crystal; symmetry; system; experimental value; method; remark; result
Sr3Mg4La; P4/mmm; on the lattice of Ba3Mg4La; -; r2SCAN meta-GGA; -; density of states N(E) averaged over approximately EF ± 0.2 eV 1.053 states/eV per atom
AlBi₂RuO₆; R3̄; -; -; r2SCAN meta-GGA; -; "density of states N(E) averaged over approximately EF ± 0.2 eV 0.415 states/eV per atom; spin polarization near the Fermi level -99.93 %; maximum site-projected spin moment 0.657 μB"
MgSrS₂O₈; R3̄; -; -; SevenNet-l3i5 (machine-learned potential); -; "GH 31.75 GPa; Young's modulus (Voigt–Reuss–Hill average) 79.16 GPa; second-order elastic constant C11 113.6 GPa; second-order elastic constant C12 37.83 GPa; second-order elastic constant C13 31.04 GPa; second-order elastic constant C33 62.93 GPa"
Ni₇Rh; Fm3̄m; (001) biaxial strain, ε = -2.4%; -; GGA-PBEsol; -; mean atomic volume 10.7 Å³ per atom
CaAg2Si2; I4/mmm; -; -; vdW-DF-C09; -; density of states N(E) averaged over approximately EF ± 0.2 eV 0.275 states/eV per atom
C6H16CoN10O8; P-1; +2.4% biaxial strain in the (001) plane; -; optPBE-vdW; -; net magnetic moment μ 0.07 μ_B/atom
AlKTe₂; P4₂/m; -; -; HSE06 hybrid DFT; -; "theoretical lowest direct band-gap energy E_dir 3.123 eV; directional harmonic mean hole mass ⟨1/mh*⟩⁻¹ 0.938 m_0"
Bi₄Ta₃Hf₂; Cm; -; -; WC; -; density of states N(E) averaged over approximately EF ± 0.2 eV 0.626 states/eV per atom
rhombohedral barium titanate; R3m; -; -; rigid-ion Morse (force field); -; energy difference ΔE with respect to the Amm2 phase 0.00 meV/atom
KH₂OCl; Pmma; -; -; GGA-PBEsol; -; formation enthalpy -1.44 eV/atom
In₃GaN₃As; P3m1; -; -; GGA-PBEsol; -; formation enthalpy 0.03 eV/atom
MoPd7; P-6m2; -; -; r2SCAN meta-GGA; -; "density of states N(E) averaged over approximately EF ± 0.2 eV 0.829 states/eV per atom; GH 62.56 GPa; Young's modulus (Voigt–Reuss–Hill average) 170.4 GPa; second-order elastic constant C11 300.8 GPa; second-order elastic constant C12 164.0 GPa; second-order elastic constant C13 144.1 GPa"
Cs2KMoBr6; Fm-3m; -; -; DFT-LDA; -; net magnetic moment μ 0.30 μ_B/atom
B₅PAs₃Sb; R3m; (0001) in-plane biaxial strain of +1%, no out-of-plane cell relaxation; -; HSE06 hybrid DFT; -; theoretical bandgap energy 1.17 eV
Mn3Sn2O2; R-3m; -; -; SCAN; -; net magnetic moment μ 1.49 μ_B/atom
WMoV₂S₈; Pmm2; keeping the Ta₂MoWS₈ lattice; -; rVV10; -; density of states N(E) averaged over approximately EF ± 0.4 eV 0.573 states/eV per atom
AlCu₂Ag; Pm; -; -; PET-OMAD-S (machine-learned potential); without LO-TO splitting; top zone-centre optical mode 314 1/cm
CoIrSc₂; P4/mmm; -; -; PET-OMat-S (machine-learned potential); -; formation enthalpy -0.71 eV/atom
C₇H₄NiO₂S₇; C2/c; under an applied pressure of 2 GPa; -; TASK; -; theoretical lowest direct band-gap energy E_dir 0.653 eV
GaPtNiRu; F4̄3m; -; -; GGA-PBEsol; -; mean atomic volume 13.4 Å³ per atom
zinc oxide; P3m1; -; ZnO (zincite, P63mc): refractive index 2; GGA-PBEsol; -; "strong-absorption onset (α = 10 μm⁻¹) 2.531 eV; optical reflectivity at a wavelength of 589 nm 13.98 %; RI at 589 nm 2.096; k at 589 nm 0.400; RI at 193 nm 2.065; k at 193 nm 0.618"
MnCoSn2; P6/mmm; spins parallel; -; PBEsol+SOC; -; theoretical bandgap energy 0.00 eV
AlYSi₂; P3̄m1; -; -; DFT-LDA; -; softest optical mode frequency at q = 0 (negative if unstable) 99.51 1/cm
IrCo6Ni5; Cmmm; -; -; PET-OMat-S (machine-learned potential); -; compression modulus 184 GPa
Al₇Co₂Mn₂; C2/m; -; -; PET-OMat-S (machine-learned potential); -; mean atomic volume 13.5 Å³ per atom
WTiZrHfS₈; P2/m; -; -; r2SCAN+rVV10; -; average distance from the W site to its 6 nearest neighbors 2.451 Å
AuNi₃; I4/mmm; -; -; HSE12s; doubtful: the run may have ended in a false, metastable or unconverged electronic or spin state; "density of states N(E) averaged over approximately EF ± 0.2 eV 0.396 states/eV per atom; spin polarization near the Fermi level -51.84 %; maximum site-projected spin moment 1.142 μB"
CH₃Cl₃Sn; Pnma; under an applied pressure of 2 GPa; CH3Cl3Sn (Pnma) at ambient pressure: volume 20.38 Å³/atom (293 K, diffraction); r2SCAN+D3(BJ); -; mean atomic volume 16.7 Å³ per atom
ordered In₀.₇₅Al₀.₂₅Sn; Cmmm; -; -; GGA-PBEsol; -; formation enthalpy 0.03 eV/atom
Al₄PAsSb₂; Cm; ε_[001] = +1.5%, uniaxial; -; r2SCAN meta-GGA; -; "energy difference ΔE with respect to the unstrained lattice 1.813 meV/atom; uniaxial normal stress (compression negative) 1.537 GPa"
ScLuH₄F₂; I4/mmm; keeping the LuAlH₄F₂ lattice; -; HSE06 hybrid DFT; -; me* 0.65 m_0
L12 PdCu3; Pm-3m; -2% uniaxial strain along [111]; -; HSE06 hybrid DFT; -; "density of states N(E) averaged over approximately EF ± 0.2 eV 0.252 states/eV per atom; ⟨vF⟩ 9.963 10⁵ m/s; energy difference ΔE with respect to the unstrained lattice 2.790 meV/atom; uniaxial normal stress (compression negative) -3.406 GPa"